Simulation summary

| Formula | Space group | experiment | Method | Calculated energy gap [eV] |
|---|---|---|---|---|
| α-PbO2-type tin dioxide | - | SnO2 (Pbcn): band gap 3.74 eV (film, optical transmission) | DD-r2SCANH with spin-orbit coupling | 4.30 |
| K$_2$ZnS$_2$ | Ibam | band gap 3.9 eV (powder, diffuse reflectance) | HSE | 3.91 |
| NaCaSb | Pnma | - | HSE | 1.72 |
| BaB2O3F2 | P31m | - | HSE | 8.93 |
| Th$_3$O$_4$TeSe | I4mm | - | HSE | 1.68 |
| MnNiAs$_2$ | P$\bar{3}$m1 | - | r²SCAN | 0.00 |
| BaFe$_2$O$_4$ (barium monoferrite) | C2 | - | r2SCAN+U | 3.15 |
| ordered Rb$_{0.5}$K$_{1.5}$S | P$\bar{4}$m2 | - | HSE | 3.10 |
| BiGaO$_3$ | Cm | - | HSE | 3.18 |
| PbLu$_2$TiO$_6$ | P2$_1$/m | - | HSE | 3.58 |
| SrTe$_2$ | I4/mcm | - | r²SCAN | 0.57 |
| hexagonal cesium tetrafluoroaluminate | - | - | HSE | 9.18 |
| TlTaS$_3$ | Pnma | band gap 0.78 eV (chain structure of edge-sharing double octahedra, powder, optical measurement) | HSE | 1.10 |
| CaIr2O4 | P2/m | - | r2SCAN+rVV10 | 1.82 |
| vacancy-ordered double perovskite cesium hexachlorostannate | Fm$\bar{3}$m | band gap 3.9 eV (vacancy-ordered double perovskite) | HSE | 3.94 |
| LiYBe$_2$F$_8$ | I$\bar{4}$m2 | - | HSE | 10.59 |